With GGA-PBEsol, we obtain for rhombohedral Mo4W2TaTi (R-3m, rhombohedral) a length of lattice vector a of 4.454 angstrom, a unit-cell parameter c of 21.83 angstrom, a crystal density of 13.02 g cm⁻³, a mean NN distance of 2.712 angstrom, a shortest center-to-vertex distance in the Ta coordination polyhedron of 2.730 angstrom and a first-shell Ta bond distance (max.) of 2.737 angstrom.
With PBE+U, we obtain for orthorhombic CoMgRbF6 (Imma, orthorhombic) a length of lattice vector a of 7.262 angstrom, a b-axis length of 7.375 angstrom and a unit-cell parameter c of 10.26 angstrom.
Calculations on TiV4Si3 (I4/mcm) with GGA-PBE yield a length of lattice vector a of 9.537 angstrom and a unit-cell parameter c of 4.729 angstrom.
Calculations on AlTi4N3 MAX phase ((0001)-plane biaxial strain: +1.6%) with GGA-PBEsol yield a length of lattice vector a of 3.013 angstrom, a unit-cell parameter c of 23.05 angstrom, a crystal density of 4.774 g cm⁻³, a mean NN distance of 2.179 angstrom, a shortest center-to-vertex distance in the Ti coordination polyhedron of 2.064 angstrom and a first-shell Ti bond distance (max.) of 2.133 angstrom. When unstrained AlTi4N3 (P63/mmc) is measured, a = 2.988 Å (powder, X-ray diffraction) and the density is 4.76 g/cm³.
Calculations on monoclinic CrVAg2O4 (P2/c, monoclinic) with PBE+U yield a length of lattice vector a of 6.464 angstrom, a b-axis length of 6.116 angstrom, a unit-cell parameter c of 5.344 angstrom and a ∠(a, c) of the conventional cell of 104.7 °.
With PBE+U, we obtain for SrDy2MnO5 (P4/mbm) a length of lattice vector a of 6.516 angstrom and a unit-cell parameter c of 5.673 angstrom.
With GGA-PBEsol, we obtain for tetragonal BiSrNO2 (I4/mcm, tetragonal) a length of lattice vector a of 5.911 angstrom, a unit-cell parameter c of 8.454 angstrom, a crystal density of 7.705 g cm⁻³, a mean NN distance of 2.232 angstrom, a shortest center-to-vertex distance in the N coordination polyhedron of 2.114 angstrom and a first-shell N bond distance (max.) of 2.114 angstrom.
Calculations on Ba3In2O6 (I4/mmm) (+1.2% uniaxial strain along [001]) with GGA-PBEsol yield a length of lattice vector a of 4.171 angstrom, a unit-cell parameter c of 21.78 angstrom, a crystal density of 6.464 g cm⁻³, a mean NN distance of 2.252 angstrom, a shortest center-to-vertex distance in the In coordination polyhedron of 2.084 angstrom and a first-shell In bond distance (max.) of 2.127 angstrom. In experiments on unstrained Ba3In2O6 (I4/mmm), a = 4.192, c = 21.689 Å (diffraction).
Calculations on ErNi9P5 (P63/mmc) with GGA-PBE yield a length of lattice vector a of 6.477 angstrom and a unit-cell parameter c of 10.58 angstrom.
Calculations on rhombohedral FeRuBi2O6 (R3, rhombohedral) (ε_[0001] = -0.8%, uniaxial) with r2SCAN meta-GGA yield a length of lattice vector a of 5.636 angstrom, a unit-cell parameter c of 13.61 angstrom, a crystal density of 8.929 g cm⁻³, a mean NN distance of 2.080 angstrom, a shortest center-to-vertex distance in the Fe coordination polyhedron of 1.975 angstrom and a first-shell Fe bond distance (max.) of 2.116 angstrom.
With GGA-PBE, we obtain for BCT-zinc oxide a length of lattice vector a of 5.623 angstrom, a unit-cell parameter c of 3.287 angstrom, a crystal density of 5.202 g cm⁻³, a mean NN distance of 1.971 angstrom and a d_min(Zn–any atom) of 1.971 angstrom. Measurements on ZnO (zincite, P63mc) find a density of 5.68 g/cm³ (specific gravity).
With GGA-PBE, we obtain for a 2D sheet of TiZrHf2S8 a length of lattice vector a of 3.607 angstrom, a b-axis length of 12.48 angstrom, a mean NN distance of 2.510 angstrom and a thickness between the outermost atoms of 2.970 angstrom.
Calculations on Sr2CoAg (Pnma) with GGA-PBE yield a length of lattice vector a of 16.83 angstrom, a b-axis length of 4.498 angstrom and a unit-cell parameter c of 6.210 angstrom.
With GGA-PBE, we obtain for cubic Ti3Sb (Pm-3n, cubic) a length of lattice vector a of 5.220 angstrom, a crystal density of 6.198 g cm⁻³ and a mean NN distance of 2.687 angstrom. Experiment gives it a = 5.217 Å (A15).
With GGA-PBEsol, we obtain for cubic strontium cobalt tungstate (Fm-3m, cubic) a length of lattice vector a of 7.861 angstrom, a crystal density of 7.029 g cm⁻³ and a mean NN distance of 2.100 angstrom.
With GGA-PBEsol, we obtain for orthorhombic Zr2PbSrO6 (Pmm2, orthorhombic) (ε_[010] = +0.5%, uniaxial) a length of lattice vector a of 4.110 angstrom, a b-axis length of 8.301 angstrom, a unit-cell parameter c of 4.206 angstrom, a crystal density of 6.633 g cm⁻³, a mean NN distance of 2.148 angstrom and a shortest center-to-vertex distance in the O coordination polyhedron of 1.993 angstrom.
Calculations on monoclinic PtCoHf2Si4 (Pm, monoclinic) with DFT-LDA yield a length of lattice vector a of 5.998 angstrom, a b-axis length of 2.967 angstrom, a unit-cell parameter c of 6.722 angstrom, a crystal density of 10.04 g cm⁻³, a mean NN distance of 2.437 angstrom and a ∠(a, c) of the conventional cell of 90.40 °.
With rev-vdW-DF2, we obtain for tetragonal In2CuAg (P4mm, tetragonal) a length of lattice vector a of 3.216 angstrom, a unit-cell parameter c of 7.720 angstrom, a crystal density of 8.341 g cm⁻³ and a mean NN distance of 2.807 angstrom.
With GGA-PBE, we obtain for tetragonal TiZrSr2O6 (P4/mmm, tetragonal) a length of lattice vector a of 4.072 angstrom, a unit-cell parameter c of 8.081 angstrom, a crystal density of 5.084 g cm⁻³, a mean NN distance of 2.156 angstrom and a d_min(Ti–any atom) of 1.931 angstrom.
Calculations on InAgRb2Cl6 double perovskite with r2SCAN meta-GGA yield a length of lattice vector a of 10.41 angstrom, a crystal density of 3.574 g cm⁻³, a mean NN distance of 2.771 angstrom, a shortest center-to-vertex distance in the Rb coordination polyhedron of 3.680 angstrom and a first-shell Rb bond distance (max.) of 3.680 angstrom.
Calculations on hexagonal SnAuLu (P6_3mc, hexagonal) with GGA-PBEsol yield a length of lattice vector a of 4.598 angstrom, a unit-cell parameter c of 7.231 angstrom, a crystal density of 12.31 g cm⁻³, a mean NN distance of 2.813 angstrom, a shortest center-to-vertex distance in the Sn coordination polyhedron of 2.761 angstrom and a first-shell Sn bond distance (max.) of 3.306 angstrom.
Calculations on maricite sodium manganese phosphate (Pnma, orthorhombic) ((100)-plane biaxial strain: -1%) with r2SCAN meta-GGA (remark: not the ground state) yield a length of lattice vector a of 10.61 angstrom, a b-axis length of 6.267 angstrom, a unit-cell parameter c of 4.929 angstrom, a crystal density of 3.505 g cm⁻³, a mean NN distance of 1.734 angstrom and a shortest center-to-vertex distance in the P coordination polyhedron of 1.528 angstrom. In the lab, NaMnPO4 (Pnma) shows a = 10.528, b = 6.321, c = 4.985 Å (on the paper's own axes). In the lab, unstrained NaMnPO4 (natrophilite, olivine type, Pnma) shows a density of 3.41 g/cm³ (measured specific gravity, natural mineral).
Calculations on L12 MnPt3 (spin-paired calculation) with GGA-PBE yield a length of lattice vector a of 3.869 angstrom, a crystal density of 18.35 g cm⁻³ and a mean NN distance of 2.736 angstrom. In the lab, MnPt3 (Pm-3m) shows a = 3.89 Å.
With GGA-PBE, we obtain for Sc3CoBC3 (Cm) (+0.75% uniaxial strain along [100]) a length of lattice vector a of 13.10 angstrom, a b-axis length of 3.395 angstrom, a unit-cell parameter c of 4.434 angstrom, a crystal density of 4.303 g cm⁻³, a mean NN distance of 1.882 angstrom and a shortest center-to-vertex distance in the Co coordination polyhedron of 2.090 angstrom.